First-principles data

BiSb<sub>3</sub>P<sub>4</sub>S<sub>4</sub> (P1, triclinic)
functional: r2SCAN+D3(BJ)
cell parameter a: 6.002 angstrom
lattice parameter b: 7.486 angstrom
unit cell dimension c: 8.055 angstrom
D<sub>calc</sub>: 4.317 g/cm^3
average nearest-neighbor distance: 2.263 angstrom

ordered Ga<sub>0.75</sub>Al<sub>0.25</sub>As<sub>0.75</sub>Sb<sub>0.25</sub> (R3m, rhombohedral)
functional: r2SCAN
lowest optical phonon frequency at Γ (imaginary shown as negative): 45.01 cm⁻¹

zinc germanium phosphide (ZnGeP<sub>2</sub>) (P-4m2, tetragonal), (001) in-plane biaxial strain of +2%
functional: WC
theoretical band gap E<sub>g</sub>: 0.00 eV
lab value: unstrained ZnGeP2 (I-42d): band gap 2.2 eV

SrBiBO<sub>4</sub> (C2/m, monoclinic)
functional: PBEsol
remark: doubtful
m<sub>e</sub>*: 0.72 m_e

InO (I4/mmm), +2% biaxial strain in the (001) plane, other dimensions held
functional: LDA
E<sub>strain</sub>: 9.222 meV/atom
mean in-plane stress σ<sub>∥</sub> (positive = tensile): 4.322 GPa

barium stannate (BaSnO<sub>3</sub>) (R-3c, rhombohedral)
functional: PBEsol
volume per atom: 14.0 Å3/atom
lab value: BaSnO3 (Pm-3m): volume 13.87 Å³/atom (diffraction)

ordered In<sub>0.5</sub>Al<sub>0.5</sub>Sb<sub>0.25</sub>As<sub>0.75</sub> (P-4m2, tetragonal), [001] axis strained uniaxially by +0.75%
functional: MACE-MPA-0 (machine-learned potential)
lowest optical phonon frequency at Γ (imaginary shown as negative): 42.32 cm⁻¹

AgCu<sub>2</sub>AuSn<sub>2</sub> (I4mm, tetragonal), [110], [001] shear strain component = +1.8%
functional: PET-OMat-S (machine-learned potential)
remark: doubtful: the result may have an error that comes from the set-up or the analysis; without LO-TO splitting
highest optical phonon frequency at Γ: 169 cm⁻¹

LuCoZn (Imma, orthorhombic)
functional: PBEsol
Debye temperature derived from elastic moduli: 304.1 K

Li<sub>4</sub>Mg<sub>2</sub>Cd<sub>2</sub>BiSb<sub>3</sub> (Fmm2, orthorhombic)
functional: PBEsol
E<sub>f</sub>: -0.43 eV atom⁻¹

NaGdSe<sub>2</sub> (R-3m, rhombohedral)
functional: HSE06
theoretical band gap E<sub>g</sub>: 2.39 eV

AlGaSbBi (I2<sub>1</sub>2<sub>1</sub>2<sub>1</sub>, orthorhombic)
functional: r2SCAN0
ΔH<sub>mix</sub> relative to Ga<sub>2</sub>SbBi (P-4m2) and Al<sub>2</sub>SbBi (P-4m2): 2.314 meV/atom

Mn<sub>4</sub>ZnGa<sub>3</sub>Ge<sub>4</sub> (Amm2, orthorhombic)
functional: PBEsol
DOS near E<sub>F</sub> (about ±0.4 eV): 0.482 states/eV per atom
electron spin polarization in an energy window around E<sub>F</sub>: -29.19 %
Voigt–Reuss–Hill shear modulus: 72.90 GPa
VRH Young's modulus: 184.8 GPa
highest Γ-point phonon frequency of the simulation cell: 302.4 cm⁻¹
largest atomic spin magnetic moment: 1.948 μB

ordered Ta<sub>0.25</sub>Nb<sub>0.75</sub>PO (Cm, monoclinic)
functional: PBEsol
lowest optical phonon frequency at Γ (imaginary shown as negative): -122.2 cm⁻¹

CuGe<sub>2</sub>Bi<sub>3</sub> (Imm2, orthorhombic)
functional: vdW-DF2
volume per atom: 35.5 Å3/atom

TiNbMoSi<sub>5</sub> (P4/mmm, tetragonal)
functional: PBEsol+DMFT
largest persistent d-electron local moment in the paramagnet: 0.186 μB
largest instantaneous d-shell moment m<sub>inst</sub>: 1.753 μB
quasiparticle mass enhancement: 1.114

HfVAl (P4/nmm, tetragonal), lattice fixed to that of HfVGa
functional: r2SCAN
theoretical band gap E<sub>g</sub>: 0.00 eV

VNb<sub>2</sub> (Cmmm, orthorhombic)
functional: HSE06
theoretical band gap E<sub>g</sub>: 0.00 eV

calcium pyrovanadate (Ca<sub>2</sub>V<sub>2</sub>O<sub>7</sub>) (C2/m, monoclinic)
functional: TASK
theoretical minimum direct band gap: 4.015 eV
lab value: Ca2V2O7 (P-1): band gap 2.67 eV (powder, UV-visible absorption edge)

TiWCoCu (Pmmm, orthorhombic), [001] axis strained uniaxially by -1%
functional: MACE-MPA-0 (machine-learned potential)
volume per atom: 13.5 Å3/atom

ScPS<sub>2</sub>Se<sub>2</sub> (C2, monoclinic)
functional: LDA
volume per atom: 22.8 Å3/atom

CsRbHCl (R3m, rhombohedral), (0001) in-plane biaxial strain of +1.6%
functional: G0W0+BSE
lowest direct exciton binding energy: 1.272 eV
optical gap (lowest bright exciton): 4.483 eV
index of refraction at 589 nm (excitons included): 1.707

Au2S (Pn-3m), at 2 GPa
functional: M05-2X
theoretical minimum direct band gap: 5.226 eV

Ta<sub>5</sub>Ru<sub>3</sub> (P4/mmm, tetragonal)
functional: PBEsol
lowest optical phonon frequency at Γ (imaginary shown as negative): 60.94 cm⁻¹